{"formula": "CaAlSiN3", "sg": "Cc", "case": "on the r2SCAN structure", "xc": "QSGW with the vertex", "computed VBM–CBM gap [eV]": 6.19, "expt.": "CaAlSiN3 (Cmc21): optical gap 5.3 eV (powder, absorption edge, approximate, diffuse reflection)"}
{"formula": "SrHI3O9", "sg": "P21/c, monoclinic", "case": "on the r2SCAN structure", "xc": "G₀W₀@PBE", "computed smallest direct gap [eV]": 5.12}
{"formula": "trippkeite copper(II) metaarsenite", "xc": "r2SCAN0", "elastic stiffness coefficient c33 [GPa]": 189, "elastic stiffness coefficient c44 [GPa]": 22.3, "elastic stiffness coefficient c66 [GPa]": 28.6}
{"formula": "ZnAl2O4 spinel", "sg": "Fd-3m", "case": "on the r2SCAN structure", "xc": "G₀W₀@r2SCAN", "computed smallest direct gap [eV]": 7.25}
{"formula": "chromium boride (Cr3B4)", "sg": "Immm, orthorhombic", "xc": "optB86b-vdW", "ΔH_f [eV/atom]": -0.46, "expt.": "formation enthalpy -281.2 kJ/mol (orthorhombic, 298 K)"}
{"formula": "δ-yttrium(III) sulfide", "xc": "revPBE+D3", "average volume per atom [Å³ per atom]": 22.9, "expt.": "volume 23.57 Å³/atom (293 K, diffraction)"}
{"formula": "cubic tricobalt tetroxide", "xc": "r2SCAN+rVV10", "average volume per atom [Å³ per atom]": 9.2, "expt.": "volume 9.43 Å³/atom (296 K, diffraction)"}
{"formula": "rhodochrosite (manganese(II) carbonate)", "xc": "B3LYP", "Mn spin magnetic moment m_s [μB]": 4.32, "expt.": "ordered moment 5 μB (calcite, for Mn)"}
{"formula": "Ba3Bi2TeO9", "sg": "P-3c1, trigonal", "xc": "PBE+D3", "average volume per atom [Å³ per atom]": 16.6, "expt.": "volume 16.41 Å³/atom (diffraction)"}
{"formula": "melilite-type Sr2CdGe2OS6", "xc": "r2SCAN+rVV10", "average volume per atom [Å³ per atom]": 23.9}
{"formula": "α-Fe2O3", "sg": "R-3c", "xc": "RPBE", "ΔH_f [eV/atom]": -1.16, "expt.": "formation enthalpy -196.5 kcal/mol (α, 298 K)"}
{"formula": "monoclinic GaTe", "sg": "C2/m", "xc": "vdW-DF3-opt2", "compressional wave velocity v_p [km s⁻¹]": 2.88, "shear wave velocity [km s⁻¹]": 1.68, "T_D [K]": 169, "expt.": "Debye temperature 158 K (monoclinic)"}
{"formula": "δ-aluminium oxyhydroxide", "sg": "Pmn21, orthorhombic", "xc": "r2SCAN0", "average volume per atom [Å³ per atom]": 6.9, "expt.": "volume 7.05 Å³/atom (diffraction)"}
{"formula": "γ-CuBr", "sg": "F-43m", "case": "on the r2SCAN structure", "xc": "HSE06", "computed VBM–CBM gap [eV]": 2.20, "expt.": "band gap 2.94 eV (298 K)"}
{"formula": "C15 ZrZn2", "sg": "Fd-3m, cubic", "xc": "r2SCAN+D3", "lattice parameter a [Å]": 7.305, "expt.": "a = 7.41 Å (cubic)"}
{"formula": "FeSO4", "sg": "Pnma", "xc": "HSE06", "computed smallest direct gap [eV]": 4.06}
{"formula": "LiCrGe2O6", "sg": "P21/c", "xc": "BEEF-vdW", "elastic stiffness coefficient c33 [GPa]": 146, "elastic stiffness coefficient c44 [GPa]": 55.6, "elastic stiffness coefficient c66 [GPa]": 63.9}
{"formula": "NaIn(TeO3)2", "sg": "Pbca, orthorhombic", "xc": "revTPSS", "ΔH_f [eV/atom]": -1.35}
{"formula": "C40 VSi2", "sg": "P6422", "xc": "revTPSS", "V spin magnetic moment m_s [μB]": 0.00}
{"formula": "demicheleite-(I) (BiSI)", "sg": "Pnma", "xc": "PBE+D3", "average volume per atom [Å³ per atom]": 29.9, "expt.": "volume 29.62 Å³/atom (diffraction)"}
{"formula": "Ca2ZnSi2O7", "sg": "P-421m, tetragonal", "xc": "PBE0", "computed VBM–CBM gap [eV]": 6.63}
{"formula": "cadmium(II) chloride", "sg": "R-3m, rhombohedral", "xc": "vdW-DF2", "ΔH_f [eV/atom]": -1.29, "expt.": "formation enthalpy -394 kJ/mol"}
{"formula": "alpha-magnesium antimonide", "xc": "BEEF-vdW, with its ensemble's spread", "ΔH_f [eV/atom]": -0.35, "expt.": "formation enthalpy -68.1 kcal/mol, or -0.591 eV/atom"}
{"formula": "magnesium indium sulfide", "sg": "Imma, orthorhombic", "xc": "HSE06+D3", "modulus of elasticity in shear (isotropic) [GPa]": 29.7, "Young's modulus (isotropic average) [GPa]": 79.5, "isotropic transverse contraction ratio": 0.339}
{"formula": "zero-dimensional perovskite Cs4PbBr6", "sg": "R-3c", "xc": "vdW-DF-cx", "remark": "without LO-TO splitting", "highest Γ-point phonon frequency [1/cm]": 122, "expt.": "Cs4PbBr6 (R-3c): highest zone-centre phonon 126 cm⁻¹ (film, Raman spectroscopy)"}
{"formula": "body-centered cubic lithium metal", "xc": "PBE0", "average volume per atom [Å³ per atom]": 20.7, "expt.": "volume 21.61 Å³/atom (293 K, diffraction)"}
{"formula": "monoclinic nickel diphosphide", "xc": "HSEsol", "computed VBM–CBM gap [eV]": 1.09, "expt.": "optical gap 0.73 eV (298 K)"}
{"formula": "orthorhombic indium vanadate", "xc": "r2SCAN, Reuss's bound, as under hydrostatic pressure", "bulk modulus B_0 [GPa]": 81, "expt.": "bulk modulus 69 GPa (powder, synchrotron X-ray diffraction in a diamond-anvil cell)"}
{"formula": "α-Sn", "sg": "Fd-3m", "xc": "vdW-DF-cx", "average volume per atom [Å³ per atom]": 35.1, "expt.": "volume 34.19 Å³/atom (diffraction)"}
{"formula": "silver gold telluride (AgAuTe4)", "sg": "P2/c, monoclinic", "xc": "revPBE+D3", "average volume per atom [Å³ per atom]": 26.0, "expt.": "volume 27.81 Å³/atom (diffraction)"}
{"formula": "sphene (calcium titanium silicate)", "sg": "C2/c, monoclinic", "xc": "revTPSS", "bulk modulus B_0 [GPa]": 126, "expt.": "bulk modulus 131.4 GPa (titanite A2/a, isothermal, high-pressure A2/a phase, fit to data above 3.6 GPa, K' fixed at 4, high-pressure X-ray diffraction)"}
{"formula": "Sr2SnS3F2", "sg": "Pnma, orthorhombic", "case": "on the r2SCAN structure", "xc": "r2SCAN with independent particles and HSE06's gap, where absorption reaches 1 per μm", "computed optical bandgap [eV]": 3.24, "expt.": "Sr2SnS3F2 (orthorhombic): band gap 3.06 eV"}